Calculated properties

## TaNiAl2 in P4/mmm
mBEEF results
cell volume per atom: 13.8 Å^3/atom

## Si-III
WC results
cell volume per atom: 18.4 Å^3/atom
experiment: volume 18.26 Å³/atom (diffraction)

## TeO2 in Fdd2, at 15 GPa
rMS-RPBEl results
calculated smallest valence-to-conduction band gap at the same k-point: 3.771 eV
experiment: TeO2 (alpha-TeO2 (paratellurite), P41212) at ambient pressure: smallest direct gap 3.79 eV (powder, diffuse reflectance spectroscopy)

## SrMn2Bi2 in I4/mmm, at 0.5 GPa
r2SCAN results
calculated E_gap: 0.34 eV

## In2GaAs2Sb in P1
r2SCAN results
cell volume per atom: 28.5 Å^3/atom

## SiS2 in Pna21, +0.75% biaxial strain in the (001) plane
HSE06 results
remark: without LO-TO splitting
highest-frequency Γ mode without LO–TO splitting: 581 cm^-1
experiment: unstrained SiS2 (bulk chain structure of edge-sharing tetrahedra, Ibam): highest zone-centre phonon 630 cm⁻¹ (Raman)

## Cd5STe4 in I-4m2
r2SCAN results
B_0: 44 GPa

## VPt2Al in Fm-3m
r2SCAN results
magnetic moment per atom: 0.59 μ_B/atom

## Pb6SSe5 in C2/m, -0.5% biaxial strain in the (100) plane
PBEsol results
cell volume per atom: 27.8 Å^3/atom

## Ge2SSe in R-3m
PBEsol results
Hill-averaged shear modulus G_H: 51.36 GPa
modulus of elasticity (Hill average): 123.5 GPa
single-crystal elastic constant C11: 133.8 GPa
single-crystal elastic constant C12: 27.99 GPa
single-crystal elastic constant C13: 46.04 GPa
single-crystal elastic constant C33: 113.6 GPa

## Hg3ZnSe4 in I-42m
r²SCAN+D3(BJ)+SOC results
cell volume per atom: 27.0 Å^3/atom

## TaNbPt2Pd8 in C2/m
MACE-MPA-0 (machine-learned potential) results
Hill-averaged shear modulus G_H: 79.84 GPa
modulus of elasticity (Hill average): 210.6 GPa
frequency of the highest optical mode at Γ in the computed cell: 204.4 cm^-1
alloy formation enthalpy from the Cmmm parent compounds NbPtPd4 and TaPtPd4: 0.045 meV/atom
isotropic Poisson ratio (VRH): 0.319
polycrystalline longitudinal sound velocity: 4.739 km/s

## Na2YBiTe3Se in Pm
PBEsol results
hole conductivity effective mass (directional harmonic mean): 0.550 m₀
Hill-averaged shear modulus G_H: 18.66 GPa
modulus of elasticity (Hill average): 46.89 GPa
frequency of the highest optical mode at Γ in the computed cell: 178.9 cm^-1
alloy formation enthalpy from the P2/m parent compounds Na2YBiSe4 and Na2YBiTe4: 3.912 meV/atom
isotropic Poisson ratio (VRH): 0.256

## alpha-quartz SiO2 in P3221, +2% biaxial strain in the (0001) plane
HSE06+BSE results
binding energy of the lowest zero-momentum exciton: 1.267 eV
BSE refractive index at 589 nm: 1.625
experiment: unstrained SiO2 (quartz, P3121): refractive index 1.54 (at 633 nm); unstrained SiO2 (α-quartz, P3121): exciton binding energy 0.6 eV (single crystal, approximate, absorption edge minus first exciton peak)

## SnBi4S7 in P-3m1, +2.4% uniaxial strain along [11-20]
r²SCAN+rVV10 results
calculated smallest valence-to-conduction band gap at the same k-point: 0.806 eV

## W3Zn2CdAl6 in Fmmm
PET-OMAD-S (machine-learned potential) results
formation energy per atom: -0.02 eV per atom

## Pd2Se2IBr3 in Pm
r2SCAN results
remark: doubtful: the gap is so narrow that the bands may be crossed or inverted
calculated smallest valence-to-conduction band gap at the same k-point: 0.763 eV

## La3Au3SbP2H3 in R3
HSE06 results
cell volume per atom: 18.8 Å^3/atom

## CdHgS2 in Pmc21, on the lattice of MgHgS2
r2SCAN results
calculated E_gap: 0.80 eV

## delafossite CuGaO2 in R-3m
PET-OMAD-S (machine-learned potential) results
single-crystal elastic constant C44: 24.29 GPa
isotropic Poisson ratio (VRH): 0.346
polycrystalline longitudinal sound velocity: 6.133 km/s
speed of sound (shear waves, polycrystal): 2.974 km/s
θ_D^el: 448.6 K

## Be2Sn2P3As in C2, +1.2% biaxial strain in the (001) plane
HSE06 results
calculated smallest valence-to-conduction band gap at the same k-point: 1.615 eV

## TiRuNi2 in P4/mmm
MACE-MPA-0 (machine-learned potential) results
single-crystal elastic constant C44: 145.6 GPa
isotropic Poisson ratio (VRH): 0.299
polycrystalline longitudinal sound velocity: 5.974 km/s
speed of sound (shear waves, polycrystal): 3.199 km/s
θ_D^el: 455.5 K

## Ba5Te3SSe in Cm
SevenNet-0 (machine-learned potential) results
frequency of the lowest Γ-point optical mode (negative values denote imaginary frequencies): 35.96 cm^-1

## CaMg3As2N6 in P1
PET-OMat-S (machine-learned potential) results
cell volume per atom: 13.1 Å^3/atom

## RbLiTlSb in R3m
r²SCAN-L results
formation energy per atom: -0.47 eV per atom

## CdSnGeO4 in Pmc21
HSE06 results
frequency of the lowest Γ-point optical mode (negative values denote imaginary frequencies): 63.03 cm^-1

## Ga2Te5 in I4/m
HSE12 results
cell volume per atom: 32.5 Å^3/atom

## w-BN, -4.5% uniaxial strain along [11-20], other dimensions held
GW (G0W0@PBEsol) results
calculated smallest valence-to-conduction band gap at the same k-point: 9.936 eV
experiment: BN (hexagonal (layered), P63/mmc): smallest direct gap 6.42 eV (film, 300 K, photocurrent excitation spectroscopy)

## NbAu2 in P6/mmm, at 12 GPa
HSE06 results
cell volume per atom: 16.2 Å^3/atom
experiment: NbAu2 (P6/mmm) at ambient pressure: volume 16.69 Å³/atom (diffraction)

## ScMoN3 in Pmc21
r2SCAN results
hole conductivity effective mass (directional harmonic mean): 1.124 m₀

## CdGaSbS in R3m, -2.4% biaxial strain in the (11-20) plane, other dimensions held
HSE03 results
calculated E_gap: 0.77 eV

## ZrAl2 in P6/mmm, -4.5% uniaxial strain along [1-100], other dimensions held
PET-MAD-S 1.6 (machine-learned potential) results
strain energy: 24.90 meV/atom
uniaxial normal stress (compression negative): -10.65 GPa